| Crystal | Symmetry | System | expt. | Theory | Result |
|---|---|---|---|---|---|
| Sc15InTa16O64 | C2 | - | - | r2SCAN | ρ_calc 6.98 g/cm3; decomposition energy (negative if stable) 1 meV per atom; crystal binding energy relative to isolated atoms 7.30 eV per atom |
| TiFe8Mn7La8Ca8O48 | P1 | - | - | r²SCAN+U | G 95 GPa; Young modulus 244 GPa |
| RuYKH6 | F-43m | - | - | r2SCAN | net magnetic moment μ 0.00 μB/atom |
| Sb3Te2S2 | C2/m | (40-1) surface | - | r²SCAN+rVV10 | surface energy σ 0.24 J/m^2 |
| BiLaO3 | R3c | - | - | r²SCAN+rVV10 | E_form -2.51 eV per atom |
| ordered Sb2Se1.5S1.5 | P2_1/m | - | Sb2Se1.5S1.5 (alloy, Pnma): band gap 1.33 eV (nanostructure, optical absorption) | HSE06 | computed lowest direct bandgap 1.64 eV; computed energy gap including spin-orbit interaction 1.48 eV |
| CoGeTe | Pbca | (011) slab, spin-unpolarized | - | r2SCAN | surface energy σ 1.06 J/m^2 |
| Mg3Sb2 | P-3m1 | - | - | HSE06 | net magnetic moment μ 0.00 μB/atom |
| Pt2Ni3Fe3 | Fmmm | - | - | r2SCAN | net magnetic moment μ 1.58 μB/atom |
| In15MnSe16S8 | P1 | - | - | HSE06 | computed VBM–CBM gap 0.78 eV |
| CaRe2O8 | P-3m1 | - | - | r2SCAN | elongation of the Wulff polyhedron 1; equilibrium morphology flatness 2.92; dominant facet family's share of the equilibrium crystal shape (ECS) area 56 %; average surface energy of the equilibrium crystal shape 0.17 J/m^2; formation energy E_f of 5 nm NPs -2.131 eV per atom; A({0001})/A_total from the Wulff construction 56.5 % |
| SnAcSe3 | P2_1/c | - | - | DD-r²SCANH with spin-orbit coupling | bandgap difference (lowest direct − fundamental, DD-r2SCANH) 0.26 eV |
| ordered Ge0.125Si0.875 | P-43m | vacant Si site | - | the study of a defect in DD-RSH-CAM (with r²SCAN's lattice and size correction) | DD-RSH-CAM donor ionization energy 0.81 eV |
| orthorhombic perovskite HfCaS3 | - | - | - | r2SCAN | net magnetic moment μ 0.00 μB/atom |
| monoclinic double perovskite NbScSr2O6 | - | (010) slab | - | r2SCAN | surface energy σ 1.32 J/m^2 |
| AuPd6V | Fm-3m | - | - | r2SCAN | maximum atomic magnetic moment μ_max 2.15 μB; μ_0M 0.17 T; abs(P(E_F)) 46 %; energetic preference for ferromagnetism over the lowest-lying alternative ordering 60 meV per magnetic atom |